Simulation summary

Formula	Symmetry	Theory	Calculated E_g [eV]	experiment
trigonal ZrV5N6	P-3m1, No. 164	DFT-HSE06	0.00	-
Cd5ZnO6	P-4m2	PBEsol+D3(BJ)+U	0.34	Cd5ZnO6 (alloy, Fm-3m): band gap 1.09 eV (film, ARPES)